{"formula": "Ba₃GeS₅", "sg": "Pnma", "xc": "r²SCAN+D3", "lattice parameter along the a axis [Å]": 12.007, "lattice parameter b [Å]": 9.558, "c [Å]": 8.606, "measured": "a = 12.053, b = 9.55, c = 8.598 Å (296 K, diffraction, on the paper's own axes)"}
{"formula": "Cs2MgSn3Se8", "sg": "P212121", "xc": "HSEsol", "atomic volume [Å³/atom]": 33.6, "measured": "volume 33.29 Å³/atom (293 K, diffraction)"}
{"formula": "SrMgF₄", "sg": "P2₁", "case": "on the r2SCAN structure", "xc": "HSE06", "calculated smallest direct band-gap energy Eg,dir [eV]": 9.09}
{"formula": "bismuthinite (Bi2S3)", "sg": "Pnma", "xc": "r²SCAN+D3", "optical dielectric constant": 11.8, "measured": "electronic permittivity 10.9 (orthorhombic)"}
{"formula": "GdIn₃", "sg": "Pm3̄m", "xc": "PBE+D3", "enthalpy of formation [eV atom⁻¹]": -0.49}
{"formula": "D03 Fe₃Si", "xc": "AM05", "enthalpy of formation [eV atom⁻¹]": -0.38, "measured": "formation enthalpy -94.13 kJ/mol, or -0.2439 eV/atom"}
{"formula": "rutile NiF₂", "sg": "P4₂/mnm", "xc": "AM05", "remark": "in its own antiferromagnetic order", "magnetization M [μB per atom]": 0.00}
{"formula": "Ba₂GdNbO₆", "sg": "I4/m", "xc": "BLYP", "optical dielectric constant": 4.83}
{"formula": "zinc-blende CuF", "xc": "SCAN", "atomic volume [Å³/atom]": 13.6}
{"formula": "willemite (Zn₂SiO₄)", "xc": "r²SCAN+D3", "enthalpy of formation [eV atom⁻¹]": -2.27, "measured": "formation enthalpy -1636.7 kJ/mol (298 K)"}
{"formula": "HgCl", "sg": "I4/mmm", "case": "on the r2SCAN+rVV10 structure", "xc": "an optimally tuned hybrid with spin-orbit coupling", "calculated smallest direct band-gap energy Eg,dir [eV]": 4.74}
{"formula": "Hg₇InS₆Cl₅", "sg": "P1̄", "xc": "rev-vdW-DF2", "enthalpy of formation [eV atom⁻¹]": -0.51}
{"formula": "RbH₂PO₄", "sg": "I4̄2d", "xc": "r2SCAN", "enthalpy of formation [eV atom⁻¹]": -1.95, "measured": "formation enthalpy -1562.9 kJ/mol (298 K)"}
{"formula": "rhombohedral Bi2Te3", "sg": "R-3m", "xc": "BLYP", "remark": "it relaxed far from the starting structure", "atomic volume [Å³/atom]": 59.2, "measured": "volume 33.87 Å³/atom (diffraction)"}
{"formula": "hexagonal La2O2S", "sg": "P-3m1", "xc": "optB88-vdW", "calculated smallest direct band-gap energy Eg,dir [eV]": 3.12}
{"formula": "trigonal Te", "sg": "P3121", "xc": "PBE0", "lattice parameter along the a axis [Å]": 4.736, "c [Å]": 5.769, "measured": "a = 4.457, c = 5.929 Å (selenium type, hexagonal)"}
{"formula": "rock-salt SrTe", "sg": "Fm-3m", "xc": "r2SCAN", "calculated energy gap [eV]": 2.17, "measured": "smallest direct gap 3.6 eV (optical spectroscopy)"}
{"formula": "Be₃Mn₄Si₃O₁₂S", "sg": "P4̄3n", "xc": "r2SCAN", "site-resolved spin magnetic moment of Mn [μ_B]": 4.04}
{"formula": "thenardite-type Cd₂SiO₄", "xc": "HSEsol", "calculated smallest direct band-gap energy Eg,dir [eV]": 3.35}
{"formula": "KNb₃O₈", "sg": "Cmcm", "xc": "MS2", "atomic volume [Å³/atom]": 15.1, "measured": "volume 14.91 Å³/atom (diffraction)"}
{"formula": "CdI2-type HfTe₂", "xc": "OFR2", "longitudinal elastic wave velocity [km s⁻¹]": 2.47, "transverse sound velocity vt [km s⁻¹]": 1.53, "θD [K]": 153}
{"formula": "Na₂Te", "sg": "Fm3̄m", "xc": "r2SCAN", "enthalpy of formation [eV atom⁻¹]": -1.13, "measured": "formation enthalpy -84 kcal/mol (298 K)"}
{"formula": "CdCl2-type NiI₂", "sg": "R3̄m", "xc": "r2SCAN", "remark": "in its own antiferromagnetic order", "magnetization M [μB per atom]": 0.00}
{"formula": "double perovskite Cs₂TlAgBr₆", "xc": "HSE06, corrected for spin-orbit coupling", "calculated energy gap [eV]": 0.13, "measured": "band gap 0.95 eV"}
{"formula": "orthorhombic ZnSiN₂", "xc": "RPBE", "lattice parameter along the a axis [Å]": 5.318, "lattice parameter b [Å]": 6.359, "c [Å]": 5.104, "measured": "a = 5.246, b = 6.28, c = 5.022 Å (powder XRD, on the paper's own axes)"}
{"formula": "rock-salt TaC", "xc": "PBEsol", "G_iso [GPa]": 232, "effective isotropic Young modulus Y [GPa]": 570, "Poisson coefficient ν in the isotropic approximation": 0.226, "c11 [GPa]": 784, "c12 [GPa]": 127, "c13 [GPa]": 127, "measured": "shear modulus 220 GPa (B1, 300 K), Young's modulus 560 GPa, Poisson's ratio 0.24 (experiment of Brown et al. 1966), C11 595 GPa (B1, single crystal, ultrasonics), C12 150 GPa (B1, single crystal, neutron data)"}
{"formula": "scheelite-type BaWO₄", "sg": "I4₁/a", "xc": "vdW-DF3-opt2", "c33 [GPa]": 84.7, "c44 [GPa]": 28.5, "c66 [GPa]": 37.6}
{"formula": "olivine-type BeAl₂O₄", "xc": "revPBE+D3", "enthalpy of formation [eV atom⁻¹]": -2.90, "measured": "formation enthalpy -2291.2 kJ/mol (298 K)"}
{"formula": "monoclinic GeP", "xc": "r2SCAN", "cohesive energy (Ec) [eV atom⁻¹]": 3.66}
{"formula": "Ca₁₂Al₁₄O₃₃", "sg": "I4̄", "case": "on the r2SCAN structure", "xc": "r²SCAN0", "calculated energy gap [eV]": 4.03, "measured": "Ca12Al14O33 (I-43d): band gap 6.5 eV (undoped insulator, to cage conduction band)"}
{"formula": "LiEuPSe4", "sg": "Ama2", "xc": "BEEF-vdW", "calculated energy gap [eV]": 0.15, "measured": "optical gap 2.0 eV (at an unstated temperature)"}
{"formula": "α-BeCl2", "sg": "Ibam", "xc": "r2SCAN", "lattice parameter b [Å]": 10.058, "c [Å]": 5.237, "measured": "a = 5.285, b = 9.807, c = 5.227 Å (diffraction, on the paper's own axes)"}